| compound | symmetry | system | functional | remark | computed bandgap [eV] | experiment |
|---|---|---|---|---|---|---|
| α-quartz SiO2 | - | +2.4% [0001] uniaxial strain | HSE06@PBE | - | 7.6 | unstrained SiO2 (quartz, P3121): band gap 9.0 eV (approximate) |
| GaInP2 | P3m1, #156 | - | GGA-PBE | - | 0.5 | Ga0.5In0.5P (alloy, F-43m): band gap 1.9 eV (298 K, direct, random alloy (disordered Ga/In)) |
| Mg2Pb3Se5 | I4/mmm | -0.8% uniaxial strain along [100] | HSE03 | - | 0.9 | - |
| SnMg2SiO6 | R3, #146 | +2.4% [0001] uniaxial strain | HSEsol | - | 5.0 | - |
| PbSnBa2O6 | Fm-3m, #225 | +2% (001) biaxial strain, out-of-plane dimension fixed | PW91 | - | 0.0 | - |
| Pd5SiSn | R3m, #160 | at 4 GPa | GGA-PBEsol | - | 0.0 | - |
| AgCrO2 | C2/m | - | HSE | - | 3.0 | AgCrO2 (R-3m): band gap 1.68 eV |
| γ-AlH3 | - | - | GGA-PBE | - | 3.2 | AlH3 (R-3c): optical gap 3.72 eV (powder, UV-vis diffuse reflectance absorption edge) |
| In2CuPS2 | I-4m2, #119 | at 4.5 GPa | GGA-PBEsol | doubtful: the gap is so narrow that the bands may be crossed or inverted | 0.1 | - |
| CdMg3N2I2 | Cmm2, #35 | - | HSE06@PBE | doubtful: the step to a band edge, which was taken from another method's bands, may not hold here | 1.7 | - |
| NiPt8Fe7 | Cmmm, #65 | at 8 GPa | GGA-PBEsol | - | 0.0 | - |
| Na4Br3Cl | Pm-3m | at 1 GPa | GW (G0W0@PBEsol) | - | 7.1 | - |
| Zn3CdSTe3 | Pmm2, #25 | - | revPBE | - | 0.6 | - |
| ZnSiO3 ilmenite | - | - | AM05 | - | 4.0 | - |
| BiLi3 | P63/mmc, #194 | -1.6% [0001] uniaxial strain | GW (G0W0@PBE) | - | 0.9 | unstrained BiLi3 (Fm-3m): band gap 0.7 eV (thermal gap) |
| AlB2N2P | Imm2, #44 | - | r²SCAN | - | 0.0 | - |